Calculated properties

NiTa2CSe (space group R-3m)
functional: r²SCAN+rVV10
enthalpy of formation: -0.53 eV/atom

orthorhombic FeLuO3 (space group Pnma)
functional: a study of an altermagnet's splitting in HSE06 (with r²SCAN+U's k-mesh correction)
remark: from a coarse k-mesh
average altermagnetic splitting ⟨ΔE⟩ from HSE06: 0.022 eV

Li-aegirine (FeLiSi2O6) (space group C2/c)
functional: r²SCAN+U
mean atomic volume: 10.5 Å^3/atom
measured: volume = 10.42 Å³/atom (298 K, diffraction)

CrLaTeO6 (space group P-31c)
functional: HSE06
theoretical Eg (direct): 4.59 eV

GdCo2Ni4Si4 (space group Amm2)
functional: r2SCAN
mean atomic volume: 12.4 Å^3/atom

CrKAs2Se7 (space group C2)
functional: r2SCAN
mean atomic volume: 29.9 Å^3/atom

AlGaCs2H4 (space group P21/m)
functional: r2SCAN
mean atomic volume: 23.2 Å^3/atom

CuPtPdCo3 (space group C2)
functional: r2SCAN
net spin moment: 1.09 μB per atom